Calculated properties

formula  space group  system  functional  remark  result  experiment
LuCuAs2  P4/nmm  (100) surface, 3.8 Å film  r2SCAN  -  surface energy σ 1.02 J/m^2  -
rock-salt CdS  Fm-3m  -  rMGGAC  -  calculated widest gap in the density of states around EF 1.458 eV; calculated HOMO-LUMO energy gap ΔEHL 1.458 eV  CdS (P63mc): band gap = 2.5 eV
Sb2AsTeSe  No. 12  -  r2SCAN+D3(BJ)  -  cell volume per atom 28.5 Å³/atom  -
La2Co5B4  No. 69  Ru-on-Co substitution (RuCo) (site 1 of 3), 1 in 15  r2SCAN  -  N(E) within ~0.4 eV of EF 0.365 states/eV per atom  -
L12 FePd3 (311)  -  5.8 Å film  PBEsol  -  N(E) within ~0.2 eV of EF 0.956 states/eV per atom; largest on-site spin moment 3.369 μ_B  -
FrCu3S2  No. 164  neutral O interstitial (O_i), 36-atom cell  r2SCAN  -  displacement d_max of the most displaced host atom 0.341 Å  -
Pd7CuP2 (100)  No. 139  7.8 Å film  r2SCAN+SOC  doubtful: it includes the strain energy of another functional's geometry  surface energy σ 1.31 J/m^2  -
ZrRhCuSi2  I-4m2  (100) surface, 5.6 Å film  r2SCAN+SOC  -  vacuum work function 4.46 eV  -
CsRbPdSe2 (010)  No. 44  15.2 Å film  HSE12  -  electron affinity (EA) 2.94 eV  -
TaH2 (111)  No. 225  20.8 Å film  LDA  -  vacuum work function 4.40 eV  -
PdNiCuIn2  No. 156  -  HSE06  doubtful: it includes the strain energy of another functional's geometry  ΔHf -0.30 eV atom⁻¹  -
RuNi3Si8  Fmmm  neutral Ni vacancy (site 2 of 2), 24-atom cell, from the pure elements  PET-OMat-S (machine-learned potential)  -  formation enthalpy 2.20 eV  -
Sn3Ge4C  P3m1  neutral Ge vacancy (site 3 of 4), 32-atom cell, from the pure elements  optB88-vdW  doubtful: it includes the strain energy of another functional's geometry  formation enthalpy 0.58 eV  -
K2AuIBr4  No. 12  -  vdW-DF-cx  doubtful  hole eff. mass (directional harmonic avg.) 0.227 m₀  -
NiCo2S4  No. 141  -  LDA  -  N(E) within ~0.4 eV of EF 0.568 states/eV per atom  -
AgCu3 (100)  No. 129  8.2 Å film  PBEsol  -  vacuum work function 4.50 eV  -
ZrAuIn  No. 186  -  PBEsol  -  bulk modulus K 113 GPa  -
MgSc2Se  No. 166  -  r2SCAN+D3(BJ)-ATM  -  cell volume per atom 22.6 Å³/atom  -
Mg2Cd6S3Se5  Cm  neutral Cd vacancy (site 3 of 6), 32-atom cell, from the pure elements  PET-MAD-S 1.6 (machine-learned potential)  -  formation enthalpy 3.85 eV  -
Y2ScZn  P4mm  neutral Sc vacancy, 32-atom cell  HSE06  -  N(E) within ~0.4 eV of EF 0.955 states/eV per atom  -
Sc2Nb2BiAs  No. 63  -  SevenNet-l3i5 (machine-learned potential)  -  ΔHf -0.54 eV atom⁻¹  -
InGaBi2  I-42d  -  PET-MAD-S 1.6 (machine-learned potential)  -  bulk modulus K 36 GPa  -
Ca7Sn2GeN2  No. 65  neutral Ca vacancy defect (VCa) (site 3 of 4), 24-atom cell, from the pure elements  r2SCAN  -  formation enthalpy 3.37 eV  -
TiPt9Pd2  No. 123  Ag-on-Pd substitution (AgPd), 1 in 4  r2SCAN  -  N(E) within ~0.4 eV of EF 0.980 states/eV per atom  -
Sr2Au3Sn4Ge  No. 115  neutral antisite Ge on the Au sublattice (GeAu) (5-fold site), 30-atom cell  PBEsol  -  mean outward displacement of first-shell atoms from the defect site 0.046 Å; displacement d_max of the most displaced host atom 0.105 Å  -
AgGaTe2  P-4m2  -  r2SCAN  -  unit cell dimension a 4.333 Å; cell length c 6.544 Å  -
CdAl4SbAs2PSe  No. 6  -  r2SCAN+D3(BJ)  doubtful: it includes the strain energy of another functional's geometry  ΔHf -0.55 eV atom⁻¹  -
YZr2Pt9  No. 123  neutral Pt vacancy defect (VPt) (site 1 of 4), 24-atom cell, from the pure elements  r2SCAN+SOC  -  formation enthalpy 1.88 eV  -
Cd3Zn3S4Se2  No. 8  -  PBEsol  -  calculated band gap 1.02 eV  -
MgZrRh  P4/nmm  -  r2SCAN+D3(BJ)-ATM  -  calculated band gap 0.00 eV  -
Co2N (100)  No. 58  6.3 Å film  r2SCAN  -  vacuum work function 4.55 eV  -
Au  No. 139  -  PBEsol+D3(BJ)  -  N(E) within ~0.4 eV of EF 0.248 states/eV per atom  -